formula, symmetry, system, method, V/N [Å³ per atom], measured
CY3, "C2/m, #12", -, r2SCAN+rVV10, 25.8, -
I6Pb2Sr, "P-31m, #162", -, r2SCAN+rVV10, 43.4, -
TmMgPb, I4/mmm, -, r2SCAN, 25.4, -
FO2RbSe, "P31, #144", without spin polarization, r2SCAN, 18.1, -
BiInTe2, "R-3m, #166", -, HSE06, 33.7, -
Ba2CuNi, "P63/mmc, #194", -, r2SCAN, 34.3, -
gamma-F2Sn, -, -, r2SCAN, 18.3, F2Sn (P212121): volume = 18.11 Å³/atom (diffraction)
Cl4CuLi3, "I4/mcm, #140", -, r2SCAN+rVV10, 16.4, -
SrSn2As2, R-3m, -, vdW-DF-cx, 27.3, volume = 27.27 Å³/atom (diffraction)
As2BaPt, "Cmcm, #63", -, r2SCAN, 23.5, -
AgPt, "P63/mmc, #194", -, r2SCAN, 16.0, -
RaSr3, "P63/mmc, #194", -, r2SCAN, 61.1, -
Li2MgO4Ti, "I-4m2, #119", -, r2SCAN, 8.9, -
transjordanite (Ni2P), -, -, r2SCAN, 10.9, volume = 11.17 Å³/atom (diffraction)
CdInLa, "P-62m, #189", -, r2SCAN, 27.9, -
C4LiTa3, "Pm-3m, #221", -, r2SCAN, 10.8, -
Tc2FeGe, Fm-3m, -, r2SCAN, 13.4, -
Cl3FNb2O2, "C2, #5", -, r2SCAN+rVV10, 18.9, -
Sn2SbTe2, I4/m, -, r2SCAN, 31.6, -
STi, "P63/mmc, #194", -, r2SCAN, 15.2, volume = 15.18 Å³/atom (diffraction)
Ca2HP2Ti2, "I4/mmm, #139", -, r2SCAN+rVV10, 16.9, -
Al2Li2Mg, "R-3m, #166", -, PBEsol, 16.8, -
F7S2Sb, "P1, #1", -, r2SCAN+D4, 17.1, -
GaPtZr, "F-43m, #216", -, r2SCAN, 19.9, -